First-principles data

Ba₂LaBiO₆ (C2/m) | PBEsol+D3 | volume: 16.8 Å³/atom
BaSr₂Zn₃O₆ (C2), at 3 GPa | r²SCAN+SOC | volume: 15.2 Å³/atom
PbHgSeTe (Cm) | PBEsol | volume: 31.9 Å³/atom
Ti2GaSb3 (P-4m2) | r2SCAN | volume: 20.3 Å³/atom
MgGa₂S₃Se (P1) | MS-PBEl (remark: doubtful: the cell isn't fully relaxed) | volume: 23.9 Å³/atom
tetragonal PbTiO₃, +3% biaxial strain in the (110) plane | r²SCANh | volume: 13.6 Å³/atom; vs experiment: unstrained PbTiO3 (P4mm): volume = 12.63 Å³/atom (diffraction)
TlSe-type InGaTe₂, +2% biaxial strain in the (110) plane | r2SCAN | volume: 31.8 Å³/atom
Fe (Fm-3m), at 5 GPa | TPSS (remark: doubtful) | volume: 9.8 Å³/atom; vs experiment: Fe (Fm-3m) at ambient pressure: volume = 11.58 Å³/atom (diffraction)
half-Heusler TiPtGe (F-43m), +3% biaxial strain in the (110) plane | TPSS | volume: 18.2 Å³/atom
BiSb₃P₄O₄ (P1) | r²SCAN+D3(BJ) | volume: 20.5 Å³/atom
Bi₂O₂S (Pnnm), +1% uniaxial strain along [001] | r2SCAN | volume: 18.1 Å³/atom
ZrPtGa (P6₃/mmc), +1.5% uniaxial strain along [11-20] | PBEsol | volume: 16.8 Å³/atom
Zr₃Ga (Pm3̄n) | PBEsol | volume: 20.1 Å³/atom
YSc5Al4 (P4/mmm) | r²SCAN+D3(BJ)-ATM | volume: 20.9 Å³/atom
lonsdaleite-type Sn, -0.5% biaxial strain in the (0001) plane | PBEsol | volume: 34.4 Å³/atom; vs experiment: unstrained Sn (I41/amd): volume = 27.06 Å³/atom (298 K, diffraction)
SrZrPd₂ (P4/mmm), -1% biaxial strain in the (001) plane | rMS-RPBEl | volume: 22.2 Å³/atom
Sc₂O₂S (P3̄m1) | PBEsol | volume: 13.3 Å³/atom; vs experiment: Sc2O2S (P63/mmc): volume = 13.43 Å³/atom (diffraction)
Al₂PAs (R3m), +1.5% biaxial strain in the (0001) plane | SCAN | volume: 22.1 Å³/atom
Sn₃AuN (Pm3̄m) | HSE06 | volume: 20.3 Å³/atom
ZrNb2Pt (P42/mmc) | PET-OMat-S (machine-learned potential) | volume: 18.4 Å³/atom
Ba₂SrMg₂P₄ (C2/m) | PBEsol | volume: 25.6 Å³/atom
Gd2O3 (R-3c) | PBEsol | volume: 15.0 Å³/atom; vs experiment: Gd2O3 (Ia-3): volume = 15.70 Å³/atom (diffraction)
CsKO2Cl (Cm) | SevenNet-0 (machine-learned potential) | volume: 29.0 Å³/atom
BeHgS₂ (Cm), +0.75% biaxial strain in the (001) plane | r2SCAN | volume: 19.5 Å³/atom